Computed values

| Crystal | Space group | System | Functional | Remark | Result | observed |
|---|---|---|---|---|---|---|
| CaZn | P63/mmc | Li_Zn (site 2 of 2), 1 of 16 replaced | optPBE-vdW | - | substitutional energy 0.60 eV | - |
| YScIrZn | - | (110) thin film, approx. thickness 10 Å, Zr instead of the outermost Sc | BEEF-vdW | - | mean density of states in a window of roughly ±0.2 eV centred on E_F 0.738 states/eV per atom | - |
| Ag2CdSiS4 | Pmn21 | Ge substituting for Si, 1 in 4 | r2SCAN | - | a 7.682 Å; b lattice parameter 7.058 Å; length of lattice vector c 6.619 Å; average bond length at the dopant site (4 nearest neighbors) 2.227 Å; relative change in volume per atom 0.841 % | - |
| (110) Sc3BiTe2 surface | I4/mmm | d_slab = 5.8 Å | TM | doubtful: it includes the strain energy of another functional's geometry | surface energy γ 0.43 J m⁻² | - |
| SrZn4Ge3 | P4/mmm | Vac_Ge^0 (5-fold site), 32 atoms/cell | r2SCAN | - | mean density of states in a window of roughly ±0.4 eV centred on E_F 0.217 states/eV per atom | - |
| TaVO5 | P4/n | - | PBEsol | - | onset of the high-absorption region (α ≥ 10/μm) 3.037 eV; power reflection coefficient at 589 nm 21.88 %; RI at 589 nm 2.757; extinction coefficient k at 589 nm 0.030; RI at 193 nm 1.750; extinction coefficient k at 193 nm 1.510 | - |
| AgNCO | P21/m | - | r²SCAN+D3(BJ) | - | a 3.295 Å; b lattice parameter 6.150 Å; length of lattice vector c 5.610 Å | a = 5.474, b = 6.378, c = 3.417 Å (neutron powder diffraction, on the paper's own axes) |
| Ga4BP4Sb | R3m | (11-20) surface, 7.6 Å film | HSE06 | - | calculated min. direct gap 1.197 eV | - |